Simulation summary

[DFT (PBEsol)] intermetallic Mn2FeNi3 (Pmmm, No. 47), +6.75% shear strain between [010] and [100]: average nearest-neighbor distance = 2.425 Å, shortest Fe–neighbor distance in the first coordination shell = 2.411 Å, maximum distance from Fe to its first-shell neighbors = 2.629 Å
[r2SCAN+D3(BJ)] S2Se2SnV (P3m1, No. 156), +1.6% biaxial strain in the (0001) plane: total magnetic moment per atom = 0.17 μB per atom
[SCAN] ferroelectric LiNbO3, +1.5% biaxial strain in the (0001) plane: orientationally averaged effective hole mass (harmonic average) = 2.109 m0
[RPBE] Al2AsSb (R3m): computed electronic band gap = 0.65 eV
[DFT (PBEsol)] ordered Mg0.5Zn0.5O (P3m1, No. 156), +0.5% biaxial strain in the (0001) plane: elastic strain energy = 0.299 meV atom⁻¹, avg. in-plane stress (+ = tension) = 0.989 GPa
[DFT (PBE)] platinum arsenide Pt2As (P4/nmm, No. 129): mean atomic volume = 17.2 Å³ per atom
[DFT-LDA] wurtzite ClCu, -1.5% biaxial strain in the (0001) plane: mean atomic volume = 17.9 Å³ per atom [experiment: unstrained ClCu (P63mc): volume 21.25 Å³/atom (diffraction)]
[r2SCAN meta-GGA] beta-Cu2Se: mean atomic volume = 16.1 Å³ per atom [experiment: Cu2Se (F-43m): volume 16.60 Å³/atom (diffraction)]
[r2SCAN meta-GGA] intermetallic TaW2 (Fmmm, No. 69), -0.75% biaxial strain in the (001) plane: wavenumber of the lowest-lying optical phonon at the Brillouin zone centre (negative if imaginary) = 119.4 1/cm
[rVV10] HfZrSe2Te2 (P2/m), +1.2% uniaxial strain along [001]: DOS near E_F (about ±0.2 eV) = 0.162 states/eV per atom, elastic strain energy = 0.955 meV atom⁻¹, uniaxial stress σ (positive in tension) = 0.922 GPa
[SevenNet-l3i5 (machine-learned potential)] ordered Si0.5Ge0.25Sn0.25 (Pmm2, No. 25), -2.4% biaxial strain in the (001) plane: elastic strain energy = 9.941 meV atom⁻¹, avg. in-plane stress (+ = tension) = -2.731 GPa
[DFT (PBEsol)] ordered MgTe0.25Se0.75 (P-43m, No. 215): electron band mass = 0.21 m0